First-principles data

[GGA-PBE] CuAl3 (C2/m, monoclinic), (010) slab, thickness t = 7.0 Å (remark: doubtful: the k-mesh, or the interpolation on it, may be too coarse): density of states within about 0.2 eV of the Fermi level = 0.405 states/eV per atom
[GGA-PBEsol] NiAs-type VP (P63/mmc), (10-10) surface, 10.7 Å film: surface energy = 1.91 J/m2
[GGA-PBE] TaNbO5 (Pmc2_1, orthorhombic): energy of mixing from Ta2O5 and Nb2O5 in the Pbam structure = 1.612 meV/atom
[GGA-PBE] MnP-type PtGe (Pnma): volume = 16.8 Å³/atom; vs lab value: volume = 16.14 Å³/atom (diffraction)
[r²SCAN] fcc iridium (Fm-3m, cubic): density of states within about 0.4 eV of the Fermi level = 0.930 states/eV per atom
[HSE06@PBE] zinc-blende GaAs (F-43m), (110) surface, 16.3 Å film: calculated smallest direct gap = 1.253 eV; vs lab value: bulk GaAs (F-43m): band gap = 1.4 eV (300 K)
[GGA-PBE] tetragonal hafnium oxide, (100) slab, thickness t = 9.0 Å: calculated band gap = 3.08 eV; vs lab value: bulk HfO2 (amorphous): band gap = 5.7 eV (electron energy loss spectroscopy)
[r²SCAN] LiCuClBr (P3m1), (11-20) surface, 3.9 Å film: ionization energy = 5.20 eV
[GGA-PBE] ordered Sc0.6Al0.4N (Immm, orthorhombic) (remark: doubtful: it includes the strain energy of another functional's geometry): energy of formation = -1.63 eV/atom
[SevenNet-l3i5 (machine-learned potential)] GdRuPdSi2 (I-4m2, tetragonal): shear modulus (Hill average) = 44.46 GPa, Young's modulus (Hill average) = 121.0 GPa, elastic constant C11 = 192.2 GPa, elastic constant C12 = 123.2 GPa, elastic constant C13 = 115.8 GPa, elastic constant C33 = 208.6 GPa
[PBE+D3(BJ)] Ge2CO2 (I-4m2, tetragonal), freestanding sheet, 1-layer-thick film: cleavage energy = 0.37 J/m2
[PET-MAD-S 1.6 (machine-learned potential)] ordered Ta0.2Nb0.8N (I4/m, tetragonal), (001) slab, thickness t = 6.5 Å: surface energy = 1.39 J/m2
[GGA-PBEsol] Co3Ru (P6_3/mmc, hexagonal), (0001) slab, thickness t = 4.0 Å (remark: doubtful): density of states within about 0.2 eV of the Fermi level = 1.362 states/eV per atom
[GGA-PBEsol] ordered Ga0.25Al0.75N (Pm, monoclinic), Mg_Al (site 1 of 3), 1 of 12 replaced: substitution energy = 3.31 eV
[PBE+D3(BJ)] HfSnS4 (P-3m1, trigonal), vanadium incorporated on the Sn sublattice, 1 of 4 replaced: net spin moment of the cell = 1.045 μB, largest spin moment on one atom = 0.860 μB
[GGA-PBEsol] YCI, Y_I^{0} in a sheet, supercell size: 24 atoms: height between the outermost atoms = 7.418 Å, mean outward shift of the defect site's first shell of neighbours = 0.049 Å, largest shift of a host atom = 0.252 Å
[r²SCAN] Nb2VCN2 (I4/mmm, tetragonal), (110) slab, thickness t = 8.6 Å: mean distance to the nearest neighbour = 2.089 Å, distance between the film's outermost nuclei = 6.861 Å, shortest distance between two atoms = 2.048 Å
[RPBE] SnSiO4 (Cmmm), neutral O vacancy (next to 1 Si and 2 Sn), under +1% of biaxial strain in the (001) plane ({001} on the underlying tetragonal axes), 24-atom cell, from the pure elements (remark: doubtful: it includes the strain energy of another functional's geometry): defect formation energy = 2.72 eV
[r²SCAN] SrHg2Si2 (Imm2), Al substituting for Si (5-fold site), under -1.2% of biaxial strain in the (001) plane (on the ordered crystal's own axes), 25% Al: density of states within about 0.4 eV of the Fermi level = 0.291 states/eV per atom
[r²SCAN] HfTi5N6 (C2/m, monoclinic), V_Ti^{0} (site 2 of 3), supercell size: 24 atoms: density of states within about 0.4 eV of the Fermi level = 0.336 states/eV per atom
[LAK] ZrSnN2Cl2 (C2/m, monoclinic) (remark: doubtful: it includes the strain energy of another functional's geometry): energy of formation = -1.21 eV/atom
[GGA-PBEsol] PtNiGeSi (P2_1/m, monoclinic), (010) slab, thickness t = 7.2 Å (remark: doubtful: it includes the strain energy of another functional's geometry): surface energy = 1.65 J/m2
[r²SCAN] Ti2HfMoC4 (P2/m, monoclinic), V_C^{0} (next to 1 Hf, 2 Mo and 3 Ti), 32-atom simulation cell, with respect to the elemental phases (remark: doubtful: it includes the strain energy of another functional's geometry): defect formation energy = -0.07 eV
[rev-vdW-DF2] hcp silver (P6_3/mmc, hexagonal), (11-20) slab, thickness t = 4.4 Å (remark: doubtful): density of states within about 0.2 eV of the Fermi level = 0.315 states/eV per atom